With PBEsol, we obtain for FePt3Ni2 (P-1, No. 2) (C2/m ordered phase) a volume of 13.1 Å³ per atom.
With MEAM (force field), we obtain for hcp Ni a volume of 10.9 Å³ per atom. Experimentally, Ni (Fm-3m) has a volume of 10.94 Å³/atom (293 K, diffraction).
Calculations on AgGa3As2Te2 (P-4m2) with optPBE-vdW yield a volume of 27.9 Å³ per atom.
With PBEsol, we obtain for In3AlN3Sb (P3m1, No. 156) a volume of 17.7 Å³ per atom.